DFT results

compound	symmetry	case	functional	remark	calculated bandgap energy [eV]	expt.
Ba2ZnO3	C2/c	-	HSE06	-	4.41	-
YHgOSe	C2, #5	with the lattice vectors of HgBiOSe	PBEsol	-	1.39	-
GaInSTe	P1, #1	-	LDA	-	0.52	-
baddeleyite-type TaNO	-	-	HSE06	-	3.14	band gap 2.29 eV
Si3Se4	Pbam, #55	+1.6% uniaxial deformation along [010]	vdW-DF3-opt1	-	0.00	-
IrV8	I4/mmm, #139	-	HSEsol	-	0.00	-
tetragonal potassium azide	-	-1% uniaxial deformation along [100]	evGW0@PBEsol	-	7.43	-
Au2AgNaSe2	C2/m, #12	-	HSE06	-	1.89	-
NiGa2S4 (nickel gallium sulfide)	C2/m, #12	-4.5% uniaxial deformation along [010]	HSE06	-	1.72	unstrained NiGa2S4 (P-3m1): band gap 1.6 eV (0 K, indirect absorption edge against temperature)
alpha-SrSiO3	C2/c	-	HSE06	-	6.43	-
AlWMo2	Fm-3m, #225	-	rev-vdW-DF2	-	0.00	-
C7Ge4Si	P3m1, #156	-	HSEsol+SOC	-	0.00	-
YAlO3 (yttrium orthoaluminate)	Pnma, #62	+1.2% uniaxial deformation along [100]	DD-r2SCANH	-	8.65	-
Sn2InPtBa	Imm2, #44	(001) in-plane biaxial strain of -1.6%	SG4	-	0.00	-
WNiP2	P63/mmc, #194	-	r²SCAN	-	0.00	-
spinel magnesium orthosilicate	-	+3% biaxial strain parallel to (110), zero out-of-plane strain	PBEsol+D3(BJ)	-	4.33	unstrained Mg2SiO4 (forsterite, Pnma): optical gap 7.5 eV (single crystal, onset of absorption, possibly excitonic, band gap may be higher, optical transmission)
MgSi	Pnma, #62	-	PBEsol	-	0.00	-
SnCuPdHf	F-43m, #216	-	r2SCAN+SOC	-	0.00	-
PdPtFe2	P4/mmm, #123	(001) in-plane biaxial strain of +0.8%	BLYP+SOC	-	0.00	-
ZrHfN2O	I4mm, #107	-	HSE12	-	3.20	-
Al4AuRh3	P4/mmm, #123	-	r2SCAN+SOC	-	0.00	-
α-MoB2	P6/mmm	-	PBEsol	-	0.00	band gap 0 eV (hexagonal, metallic, no gap)
spinel MgV2O4	Fd-3m	+0.8% uniaxial strain along [001]	LDA	not the ground state	0.00	-
In4BAs2PSb2	Cm, #8	(001) in-plane biaxial strain of -1.6%	HSE06	-	0.41	-